DFT results

Within DFT-PBEsol, a (101) surface slab of BaMg (about 12 Å thick, with Sr for the outermost Ba) is found to have a vacuum work function of 2.76 eV. The (10-10) surface of La2Sc (R32) (7.1 Å film) was studied in DFT (LDA), where its vacuum work function equals 2.96 eV. The Ni_Fe defect in cubic perovskite strontium ferrate(IV) (Pm-3m, No. 221) (1 in 8) was studied in DFT-r2SCAN, where its unit-cell edge length a equals 3.819 Å, its average nearest-neighbor distance at the 6-coordinate dopant site equals 1.984 Å and its atomic volume change ΔΩ/Ω0 equals -0.645 %. Within DFT-PBEsol, Ti3Cu4 (I4/mmm) is found to have an electronic DOS in a window of about ±0.4 eV centered on the Fermi energy of 0.581 states/eV per atom, a spin polarisation near the Fermi level of 2.26 % and a maximum site-projected spin moment of 0.238 μB. When it is measured, the ordered moment is 0.17 μB (single crystal, for Ti, 5 K, single-crystal neutron diffraction). The (11-20) surface of InGaNAs (R3m, No. 160) (3.7 Å film) was studied in DFT-PBEsol, where its IP equals 5.31 eV. Within DFT-PBEsol, Ag7Al (P-1, No. 2) is found to have an electronic DOS in a window of about ±0.4 eV centered on the Fermi energy of 0.274 states/eV per atom. Within OFR2, the Au_Ni defect (site 2 of 3) in Mn2Fe3Pt2Ni3 (P4mm, No. 99) (16.7% Au) (remark: not the ground state) is found to have an electronic DOS in a window of about ±0.4 eV centered on the Fermi energy of 0.800 states/eV per atom, a spin polarisation near the Fermi level of -47.38 %, a M_tot per cell of 37.28 μB and a maximum site-projected spin moment of 3.795 μB. The (100) surface of Sr2ScO3F (P4/nmm, No. 129) (8.0 Å film) was studied in DFT-HSE06, where its surface formation energy equals 0.76 J/m2. Within HSEsol, SrCa2Pd2 (P4/mbm, No. 127) is found to have an electronic DOS in a window of about ±0.4 eV centered on the Fermi energy of 0.365 states/eV per atom. The neutral Cu_Ir defect (next to 4 Cu and 8 Ir) in Ir3Cu (C2/m, No. 12) (36-atom cell, Ir-rich) was studied in DFT-HSE06 (remark: doubtful: it includes the strain energy of another functional's geometry), where its formation enthalpy equals 0.16 eV. Within DFT-PBEsol, the (11-20) surface of Nb4V2Mo3 (P-3m1, No. 164) (9.0 Å film) (remark: doubtful) is found to have an electronic DOS in a window of about ±0.2 eV centered on the Fermi energy of 1.097 states/eV per atom. The (100) surface of CoGe2 (cobalt digermanide) (C2/m, No. 12) (3.6 Å film) was studied in SOGGA (remark: doubtful), where its electronic DOS in a window of about ±0.2 eV centered on the Fermi energy equals 0.706 states/eV per atom.